First-principles data

- β-NbPt₃: GGA-PBE lattice constant a 4.927 Å, b-axis lattice constant 5.605 Å, lattice parameter c 9.393 Å, lattice angle β 100.66 deg; vs observed: b = 5.537 Å (on the paper's own axes)
- Ba2TiGe2O8 (space group Cmm2): GGA-PBE formation energy -2.5 eV/atom
- B1 ytterbium monotelluride: r²SCAN+rVV10 B0 45 GPa; vs observed: bulk modulus 46 GPa (powder, high-pressure X-ray diffraction)
- cesium bismuth telluride (space group C2/m): r²SCAN+D4 formation energy -0.4 eV/atom
- RbClO3 (space group R3m): r²SCAN+D4 frequency of the highest optical mode at Γ with LO–TO splitting 1023 cm^-1
- CdCl2-type cobalt dichloride: B3LYP (remark: it relaxed far from the starting structure) formation energy -1.2 eV/atom; vs observed: formation enthalpy -325.5 kJ/mol (CdCl2 type)
- Nb₂CAs MAX phase: BEEF-vdW compressional wave velocity vp 6.79 km/s, shear sound velocity 3.91 km/s, TD 527 K; vs observed: Debye temperature 520 K (211 MAX phase, calorimetric)
- spinel zinc manganite: PBE0 (remark: without LO-TO splitting) ω_max(Γ) 696 cm^-1; vs observed: highest zone-centre phonon 679 cm⁻¹ (tetragonal spinel, ceramic, 300 K, micro-Raman scattering)
- tetragonal spinel lithium zinc niobate: HSE (remark: of the electrons alone, at long wavelengths) index of refraction 1.98, birefringence δ 0.0346
- EuPd₂Si₂ (space group I4/mmm): BLYP V/N 19 Å³/atom
- tetragonal BiOI (space group P4/nmm), on the r2SCAN+rVV10 structure: G₀W₀@HSE06 calculated smallest valence-to-conduction band separation at the same k-point 3.21 eV; vs observed: smallest direct gap 1.94 eV (298 K, optical absorption)
- barium manganese fluoride (space group Cmc2₁): GGA-PBEsol formation energy -3.1 eV/atom
- perovskite europium manganite: HSEsol formation energy -2.6 eV/atom
- layered LiVO2 (space group R-3m): LAK V/N 9 Å³/atom
- calciotantite (CaTa₄O₁₁): HSEsol clamped-ion dielectric permittivity ε(∞) 4.40
- Ti₂AlC MAX phase (space group P6₃/mmc): rVV10 (remark: without LO-TO splitting) ω_max(Γ) 627 cm^-1
- trirutile magnesium tantalate: PBE+D3 lattice constant a 4.742 Å, lattice parameter c 9.212 Å; vs observed: a = 4.713, c = 9.187 Å (trirutile)
- perovskite KCoF3 (space group Pm-3m): r²SCAN+D3 lattice constant a 4.038 Å; vs observed: a = 4.071 Å (cubic perovskite, X-ray diffraction)
- lanthanum copper oxyselenide (space group P4/nmm): LAK calculated Eg 2.0 eV; vs observed: band gap 2.8 eV (ZrCuSiAs type)
- CaNb2O6 (space group Pbcn), on the r2SCAN structure: B3LYP calculated smallest valence-to-conduction band separation at the same k-point 5.73 eV
- strontium magnesium fluoride (space group P2₁): GGA-PBE V/N 14 Å³/atom; vs observed: volume 13.31 Å³/atom (298 K, diffraction)
- Cs₂CuNbSe₄ (space group Fddd): BLYP formation energy -1.1 eV/atom
- rhombohedral boron carbide (space group R-3m): revTPSS compressional wave velocity vp 13.6 km/s, shear sound velocity 8.31 km/s, TD 1398 K; vs observed: longitudinal speed of sound 14.3 km/s, transverse speed of sound 8900 m/s, or 8.9 km/s (300 K), Debye temperature 1370 K (calorimetric)
- chromium aluminum carbide MAX phase: optB88-vdW compressional wave velocity vp 8.05 km/s, shear sound velocity 4.91 km/s, TD 723 K; vs observed: longitudinal speed of sound 7550 m/s (211 MAX phase), transverse speed of sound 4770 m/s (211 MAX phase), Debye temperature 648 K (211 MAX phase, calorimetric)
- ZnIn2Te4 (space group I-4), on the r2SCAN+rVV10 structure: TASK calculated smallest valence-to-conduction band separation at the same k-point 1.98 eV; vs observed: smallest direct gap 1.87 eV (reflectivity)
- CsTmCdTe₃ (space group Cmcm): PBE+D3 formation energy -1.0 eV/atom
- cubic Laves phase NdIr₂: r²SCAN+D3 formation energy -0.8 eV/atom; vs observed: formation enthalpy -202.8 kJ/mol (powder, direct synthesis calorimetry)
- lutetium monosilicide (space group Cmcm): MS2 formation energy -0.7 eV/atom
- Na₂Ti₂Sb₂O (space group I4/mmm): optB86b-vdW net magnetization 0.0 μB per atom
- 312 MAX phase Ti₃GeC₂: LDA (remark: the same as without the splitting, since it is a metal in LDA) frequency of the highest optical mode at Γ with LO–TO splitting 692 cm^-1
- Ti₂InC MAX phase: r²SCAN+rVV10 second-order elastic constant C33 274 GPa, second-order elastic constant C44 96.5 GPa, second-order elastic constant C66 120 GPa
- NaInO2 (space group R-3m), on the r2SCAN structure: r²SCAN0 calculated Eg 4.7 eV; vs observed: band gap 3.9 eV (powder)